DFT results

Task: estimate the r²SCAN result for Ra₂Cu₂AmNbO₈ (P4/mmm).
Answer: computed bandgap energy 0.00 eV

Q: What does HSE06 give for Ra₃ZnGe₂O₈ (P-3m1)?
A: The computed bandgap energy is 4.65 eV.

Q: What does HSE06 give for AgMg(SO4)2 (P21/c)?
A: The computed bandgap energy is 2.22 eV.

Experimentally, GaSe (phase not stated) has a band gap of 2.0 eV.
Task: estimate the HSE06 result for gamma′-GaSe (R-3m).
Answer: computed bandgap energy 1.70 eV

Q: What does r2SCAN+rVV10 give for Sb3SeI4Cl3 (P3m1)?
A: The computed bandgap energy is 1.86 eV.

Q: What does HSE06 give for HgNbCl₄ (mercury niobium chloride) (P4/mcc)?
A: The computed bandgap energy is 0.00 eV.

Q: What does r2SCAN+rVV10 give for Rb₂Sc₂Sb₂O (I4/mmm)?
A: The computed bandgap energy is 0.07 eV.

Q: What does HSE06 give for NaHgI (sodium mercury iodide) (I4/mmm)?
A: The computed bandgap energy is 0.00 eV.

Q: What does r2SCAN+U give for SrLaFeRuO6 (Pc)?
A: The computed bandgap energy is 0.34 eV.

Task: estimate the HSE06 result for Nd₂RuOsP₂O₂ (P-4m2) (remark: 4f levels left out).
Answer: computed bandgap energy 0.00 eV

Q: What does r²SCAN give for Sc₂PtS (scandium platinum sulfide) (Cmcm)?
A: The computed bandgap energy is 0.00 eV.

Q: What does HSE06 give for Ba₇Ca₂Mn₃V₂O₂₀ (R-3m)?
A: The computed bandgap energy is 3.59 eV.

Q: What does HSE06 give for CsKFeCl₄ (cesium potassium iron chloride) (P2₁)?
A: The computed bandgap energy is 3.63 eV.

Task: estimate the HSE06 result for LiSc2TaN4 (Fmm2).
Answer: computed bandgap energy 1.39 eV

Q: What does HSE06 give for KAg₂Br₃ (potassium silver bromide) (Pmmn)?
A: The computed bandgap energy is 2.91 eV.

Task: estimate the HSE06 result for LTO Nd₂NiO₄ (remark: 4f levels left out).
Answer: computed bandgap energy 3.68 eV

Q: What does HSE06 give for CaBiTi(PO₄)₃ (R3c)?
A: The computed bandgap energy is 2.77 eV.

Q: What does r2SCAN+U give for Ni2MnGeO6 (R3)?
A: The computed bandgap energy is 1.02 eV.

Task: estimate the HSE06 result for CaRu₂AsP (I4mm).
Answer: computed bandgap energy 0.00 eV

Task: estimate the HSE06 result for Eu₂(AsO₄)(CO₃) (P-1).
Answer: computed bandgap energy 0.20 eV

When LaNiSn (Pnma) is measured, the band gap is 0 eV (a metal, no gap).
Q: What does r²SCAN give for the La-Ni-Sn compound LaNiSn (Pnma)?
A: The computed bandgap energy is 0.00 eV.

Q: What does HSE06 give for CuZnCr₄S₈ (copper zinc chromium sulfide) (F-43m)?
A: The computed bandgap energy is 0.00 eV.

Q: What does HSE06 give for K₂CeAcO₄ (potassium cerium actinium oxide) (P2/m)?
A: The computed bandgap energy is 2.78 eV.

Q: What does HSE06 give for LaGdCu₂O₄ (lanthanum gadolinium copper oxide) (P-3m1)?
A: The computed bandgap energy is 3.86 eV.

Task: estimate the HSE06 result for the La-Au-Sn compound LaAuSn (P6₃mc).
Answer: computed bandgap energy 0.00 eV

Q: What does HSE06 give for Li3AgAt4 (I-42m)?
A: The computed bandgap energy is 3.28 eV.

Q: What does r²SCAN give for the Ca-La-Ni compound CaLa₂Ni₆ (P6/mmm)?
A: The computed bandgap energy is 0.00 eV.

Task: estimate the HSE06 result for Na₃AlS₃ (sodium aluminum sulfide) (P2₁/c).
Answer: computed bandgap energy 4.23 eV

Task: estimate the r²SCAN result for the Y-Cu-Al compound Y₃Cu₈Al₃ (Immm).
Answer: computed bandgap energy 0.00 eV

Q: What does HSE06 give for Rb₂B₁₂H₁₂ (Fm-3)?
A: The computed bandgap energy is 6.67 eV.

Task: estimate the r²SCAN result for Ba2Ag6As5 (I4/mmm).
Answer: computed bandgap energy 0.00 eV

Task: estimate the HSE06 result for Bi₄GeS₇ (Cm).
Answer: computed bandgap energy 1.31 eV